Crystal & Space group & Method & Shear modulus [GPa] & Young's modulus [GPa] & measured \\
\hline
NiPd2 & I4/mmm & r2SCAN & 72 & 192 & - \\
Sc2WCoOs4B2 & P2/m & r2SCAN & 140 & 357 & - \\
CoRu3 & P-6m2 & r2SCAN & 161 & 408 & - \\
Fe2Ni4H & Cmmm & r2SCAN & 86 & 227 & - \\
rock-salt ZrN & Fm-3m & r2SCAN & 157 & 392 & shear modulus = 159 GPa (NaCl type), Young's modulus = 510 GPa (fcc) \\
LiCr3N4 & P63/mmc & r2SCAN & 173 & 417 & - \\
C15 TaV2 & Fd-3m & r2SCAN & 32 & 91 & shear modulus = 47.8 GPa (10 K, resonant ultrasound spectroscopy); TaV2 (alloy, Im-3m): Young's modulus = 143.8 GPa (295 K, resonant ultrasound spectroscopy) \\
LiMg2BiTe & I212121 & r²SCAN+rVV10 & 17 & 45 & - \\
Sc4MnCo6Si & P-3m1 & r²SCAN+rVV10 & 34 & 94 & - \\
Rb2HgP & R-3m & r²SCAN+rVV10 & 9 & 23 & - \\
Sr2N2Se & I41/amd & r2SCAN & 32 & 81 & - \\
Pr4Mn8GeSi3C4 & Pm & r2SCAN & 77 & 182 & - \\
Sr7LaTi6V2N16 & P4mm & r2SCAN & 44 & 118 & - \\
As2Se2S & C2/m & r²SCAN+rVV10 & 20 & 47 & - \\
Ba3SnO & Cmcm & r2SCAN & 16 & 41 & - \\
FeGaAlRhO6 & P3m1 & r²SCAN+U & 90 & 237 & - \\
La8Ti5ReO24 & R-3 & r²SCAN+U & 74 & 193 & - \\
ordered GaSe0.5S0.5 & R3m & r²SCAN+rVV10 & 21 & 52 & - \\
ThNi2Pt3 & P6/mmm & r2SCAN & 87 & 229 & - \\
full-Heusler Ru2CrSi & - & r2SCAN & 166 & 414 & - \\
Co5NiGe3 & Pnma & r2SCAN & 78 & 206 & - \\
ZrMnBe2B2 & P-3m1 & r2SCAN & 123 & 298 & - \\
LiB5O2N4 & P-4m2 & r2SCAN & 197 & 481 & - \\
Mg5Si2O8F2 & P21/c & r2SCAN & 78 & 194 & - \\
CaMnFeNbN4 & P-421m & r2SCAN & 70 & 177 & - \\
CrRu6Ga4Al & Immm & r2SCAN & 104 & 270 & - \\
RbLi(NO3)2 & R-3 & r2SCAN & 8 & 23 & - \\
Lu4Co4Tl3Ga & Pmm2 & PBEsol & 37 & 98 & - \\
Cr3S4 & Cmcm & r2SCAN & 44 & 114 & - \\
TiMn2 & R-3m & r2SCAN & 93 & 193 & TiMn2 (P63/mmc): Young's modulus = 217 GPa (micro-indentation at room temperature) \\
Cd4Sb2O9 & P-3c1 & r2SCAN & 45 & 121 & - \\
SrCa2Cr2O7 & Cmcm & r²SCAN+U & 93 & 234 & - \\